DFT results

r2SCAN+U+rVV10 predicts that O5 Sb1 V1 in C2/c has a cell volume per atom of 14 Å³ per atom.
DFT (r2SCAN) predicts that Ag2 Be1 Ge1 Se4 in I-4 has a cell volume per atom of 23 Å³ per atom.
r2SCAN+rVV10 predicts that Ag1 Bi2 Te4 in C2/m has a cell volume per atom of 32 Å³ per atom.
DFT (r2SCAN) predicts that Y3SbO7 in Cmcm has a cell volume per atom of 13 Å³ per atom.
hybrid DFT (HSE06) predicts that Se2 Si1 in I-42d has a cell volume per atom of 83 Å³ per atom. Experimentally, Se2 Si1 (Ibam) has a volume of 28.28 Å³/atom (diffraction).
DFT (r2SCAN) predicts that Br2 H1 Sc1 in P63/mmc has a cell volume per atom of 20 Å³ per atom.
DFT (r2SCAN) predicts that cubic BP has a cell volume per atom of 12 Å³ per atom. Experimentally, BP (F-43m) has a volume of 11.77 Å³/atom (diffraction).
DFT (r2SCAN) gives As1 La3 S3 in R3c a cell volume per atom of 25 Å³ per atom.
DFT (r2SCAN) gives Al1 Cu1 Li1 Mg1 in Cm a cell volume per atom of 16 Å³ per atom.
DFT (r2SCAN) gives Nb1 Sb2 Si2 Ta1 in P4mm a cell volume per atom of 18 Å³ per atom.
DFT (r2SCAN) gives Ba1 La1 N2 O3 Si1 Y1 in Fmmm a cell volume per atom of 14 Å³ per atom.
DFT (r2SCAN) predicts that Co1 Mn3 V4 in Im-3m has a cell volume per atom of 12 Å³ per atom.